MnCo2Ge in Fm-3m by AM05 => electronic DOS in a window of about ±0.4 eV centered on the Fermi energy 0.434 states/eV per atom, spin polarisation of the electronic states near the Fermi level 52.68 %, highest spin moment of any atom 2.976 μ_B; vs experiment: ordered moment = 3.25 μB (for Mn, XMCD)
Pt$_2$AgSe$_4$ in #141, P$_{Se}$, 1 in 16 by SOGGA => electronic DOS in a window of about ±0.4 eV centered on the Fermi energy 0.404 states/eV per atom
Ta$_3$Nb$_4$N$_7$ in #38, O$_{N}$ (site 1 of 7), 7.14% O by r2SCAN meta-GGA => electronic DOS in a window of about ±0.4 eV centered on the Fermi energy 0.127 states/eV per atom
Zr5C4N in C2/m by r2SCAN+D3(BJ) => electronic DOS in a window of about ±0.4 eV centered on the Fermi energy 0.160 states/eV per atom
NbNiTe$_5$ in #63 by rVV10 => electronic DOS in a window of about ±0.4 eV centered on the Fermi energy 0.394 states/eV per atom
ScCoZn in P31m, Pt substituting for Co (next to 6 Sc and 3 Zn), 1 in 9 by r2SCAN meta-GGA => electronic DOS in a window of about ±0.4 eV centered on the Fermi energy 0.726 states/eV per atom
BaCaCuO3 in P-1 by DFT (PBEsol) => electronic DOS in a window of about ±0.4 eV centered on the Fermi energy 0.124 states/eV per atom
Pt$_3$Ag$_2$ in #166, V$_{Ag}^{0}$, 35-atom cell by DFT (PBEsol) => electronic DOS in a window of about ±0.4 eV centered on the Fermi energy 0.865 states/eV per atom
BaInP in Pnma by DFT (PBEsol) => electronic DOS in a window of about ±0.4 eV centered on the Fermi energy 0.212 states/eV per atom, shear modulus (VRH average) 25.67 GPa, Young's modulus (Voigt–Reuss–Hill average) 64.28 GPa, Poisson's ratio (Hill) 0.252, longitudinal wave speed c$_L$ in a polycrystal 3.796 km s⁻¹, v$_t$ (polycrystal) 2.185 km s⁻¹
Y4ZnAl3 in P4/mmm, Hf substituting for Y (next to 4 Al and 4 Zn), 25% Hf by HSE06 hybrid DFT => electronic DOS in a window of about ±0.4 eV centered on the Fermi energy 0.386 states/eV per atom
La$_2$Co$_3$RuGe$_4$ in #115 by DFT (PBEsol) => electronic DOS in a window of about ±0.4 eV centered on the Fermi energy 0.681 states/eV per atom, spin polarisation of the electronic states near the Fermi level 10.80 %, highest spin moment of any atom 0.521 μ_B
MgTi$_2$O$_4$ in #160, Se$_{O}$ (site 4 of 4), 1 in 16 by r2SCAN+D3(BJ) => electronic DOS in a window of about ±0.4 eV centered on the Fermi energy 0.441 states/eV per atom
MgLaSn$_2$ in #121, Sr$_{La}$ (12-fold site), 1 in 8 by HSE06 hybrid DFT => electronic DOS in a window of about ±0.4 eV centered on the Fermi energy 0.250 states/eV per atom
Co8Si3Ge in Pm by r2SCAN meta-GGA => electronic DOS in a window of about ±0.4 eV centered on the Fermi energy 0.686 states/eV per atom, spin polarisation of the electronic states near the Fermi level -35.77 %, highest spin moment of any atom 1.150 μ_B
Fe$_4$Al$_3$Si in #123, Ge$_{Al}$ (14-fold site), 1 in 12 by TM => electronic DOS in a window of about ±0.4 eV centered on the Fermi energy 0.907 states/eV per atom, spin polarisation of the electronic states near the Fermi level -43.13 %, total magnetic moment per cell 5.477 μ_B, highest spin moment of any atom 0.691 μ_B
NdBi2O4I in P4/mmm by HSE06 hybrid DFT => electronic DOS in a window of about ±0.4 eV centered on the Fermi energy 0.000 states/eV per atom, highest spin moment of any atom 2.924 μ_B
RuO2 in Pa-3, Hf substituting for Ru, 1 in 8 by BEEF-vdW => electronic DOS in a window of about ±0.4 eV centered on the Fermi energy 0.607 states/eV per atom
Ru5Rh in R32 by HSE12s => electronic DOS in a window of about ±0.4 eV centered on the Fermi energy 0.720 states/eV per atom
Ti$_2$Ga in #63, Hf$_{Ti}$ (next to 6 Ga and 6 Ti), 12.5% Hf by HSE06 hybrid DFT => electronic DOS in a window of about ±0.4 eV centered on the Fermi energy 0.553 states/eV per atom
NiAs-type TiSe in P63/mmc, Cr substituting for Ti, 1 in 18 by HSE06 hybrid DFT (remark: doubtful: the cells may be in different spin or electronic states, so their differences needn't come from the stated change) => electronic DOS in a window of about ±0.4 eV centered on the Fermi energy 0.335 states/eV per atom
D019 MoIr$_3$, Co$_{Mo}$, 25% Co by vdW-DF-cx => electronic DOS in a window of about ±0.4 eV centered on the Fermi energy 0.794 states/eV per atom, spin polarisation of the electronic states near the Fermi level -2.59 %, total magnetic moment per cell 3.215 μ_B, highest spin moment of any atom 1.839 μ_B
Ir$_2$InO$_6$ in #162, In$_{i}^{0}$, 27-atom cell by v2-sregTM => electronic DOS in a window of about ±0.4 eV centered on the Fermi energy 0.481 states/eV per atom, spin polarisation of the electronic states near the Fermi level -12.98 %, total magnetic moment per cell 3.371 μ_B, highest spin moment of any atom 0.530 μ_B
Pu$_2$Pt in #62 by DFT (PBEsol) => electronic DOS in a window of about ±0.4 eV centered on the Fermi energy 3.400 states/eV per atom, spin polarisation of the electronic states near the Fermi level 81.07 %, highest spin moment of any atom 5.039 μ_B
ScZrCoZn in #216, Ta$_{Sc}$, 1 in 8 by HSEsol => electronic DOS in a window of about ±0.4 eV centered on the Fermi energy 0.469 states/eV per atom, spin polarisation of the electronic states near the Fermi level 22.71 %, total magnetic moment per cell 7.335 μ_B, highest spin moment of any atom 1.877 μ_B
Ca2HfPt4Ga3 in P-4m2 by optB88-vdW => electronic DOS in a window of about ±0.4 eV centered on the Fermi energy 0.514 states/eV per atom
YRhPtSi$_2$ in #119, Rh$_{i}^{0}$, 25-atom cell by HSE12 => electronic DOS in a window of about ±0.4 eV centered on the Fermi energy 0.303 states/eV per atom
Pd$_2$InF$_8$ in #12 by HSE06 hybrid DFT => electronic DOS in a window of about ±0.4 eV centered on the Fermi energy 0.114 states/eV per atom
Pt3Bi2Se2 in I213, Sn substituting for Pt, 1 in 12 by r2SCAN meta-GGA => electronic DOS in a window of about ±0.4 eV centered on the Fermi energy 0.294 states/eV per atom
Pd$_3$Se$_2$ in #63, S$_{Se}$ (8-fold site), 1 in 12 by optB86b-vdW => electronic DOS in a window of about ±0.4 eV centered on the Fermi energy 0.629 states/eV per atom
TiMo$_5$Al$_2$ in #115 by N12 => electronic DOS in a window of about ±0.4 eV centered on the Fermi energy 0.670 states/eV per atom
CaRuBN in #129, P$_{N}$, 1 in 8 by DFT-LDA => electronic DOS in a window of about ±0.4 eV centered on the Fermi energy 0.377 states/eV per atom
HfZr$_3$Ti$_4$As$_4$ in #38 by HSE06 hybrid DFT => electronic DOS in a window of about ±0.4 eV centered on the Fermi energy 0.424 states/eV per atom, mixing enthalpy with respect to I4/mmm ZrTiAs and I4/mmm HfTiAs 0.144 meV per atom